As measured, unstrained In2O3 (corundum type, R-3c) has a band gap of 3.0 eV (approximate). When corundum-type In2O3 (R-3c) (+3.6% biaxial strain in the (0001) plane) is calculated with PW91, the calculated electronic band gap is 0.60 eV. In experiments on TiO2 (P42/mnm), the band gap is 3.0 eV (rutile, direct). When rutile TiO2 (P42/mnm) is calculated with SCAN, the calculated electronic band gap is 2.17 eV. We ran MACE-MPA-0 (machine-learned potential) on CrLaKO₄ (I4mm) and found that its lowest zone-centre optic mode frequency (negative when imaginary) is 45.74 cm⁻¹. We ran LDA on Mo₂S₃Se (P2₁/m) and found that its calculated lowest direct band-gap energy E_dir is 1.360 eV. As measured, unstrained Ta5Si3 (I4/mcm) has a volume of 15.76 Å³/atom (diffraction). We ran r2SCAN on α-Ta₅Si₃ (I4/mcm) (biaxial ε_∥ = -0.5%, (110) plane) and found that its atomic volume is 15.7 Å3/atom. When HgS (P6₃mc) (ε_[11-20] = +1%, uniaxial) is calculated with SevenNet-l3i5 (machine-learned potential), the energy relative to the unstrained structure is 0.328 meV/atom and the uniaxial stress σ (positive in tension) is 0.391 GPa. We ran rigid-ion Morse (force field) on GeSi₃O₈ (Cmmm) ((001)-plane biaxial strain: +1.6%, cell clamped out of plane) and found that its energy relative to the unstrained structure is 7.685 meV/atom and its direction-averaged in-plane stress σ_ip (positive for tension) is 8.420 GPa. We ran PBE0@PBE on Ta₂LiKO₆ (C2) (biaxial ε_∥ = -1%, (010) plane) and found that its calculated lowest direct band-gap energy E_dir is 7.004 eV.